Na2CaH2Cl2 (space group P4/mmm, tetragonal) / r²SCAN+rVV10 / electron effective mass m*: 0.63 m_e
zircon-type BiVO4 / MACE-MPA-0 (machine-learned potential) / mean atomic volume: 14.8 Å³/atom [lab value: volume 14.63 Å³/atom (diffraction)]
GaSc3O6 (space group R3, rhombohedral), +2% (0001) biaxial strain / HSE06 / calculated Eg: 5.86 eV
sinoite (Si2N2O), -3% (010) biaxial strain / GW (G0W0 from PBE) / calculated Eg: 7.62 eV
ScIn2GaO6 (space group P-6m2, hexagonal) / PBEsol / calculated Eg: 1.62 eV
Ba2ZrSnO6 (space group P4/mmm, tetragonal), -1% [110] uniaxial strain / PBEsol / mean atomic volume: 14.2 Å³/atom
CsKMgSe2 (space group P-4m2, tetragonal), at 1.5 GPa / PBEsol / calculated Eg: 1.69 eV
RhPt (space group R-3m, rhombohedral) / PBEsol / lattice constant a: 2.725 angstrom / c: 13.31 angstrom / density: 17.34 g/cc / average nearest-neighbor distance ⟨dNN⟩: 2.720 angstrom / d_min(Pt–first shell): 2.720 angstrom / longest Pt bond length in the first coordination shell: 2.725 angstrom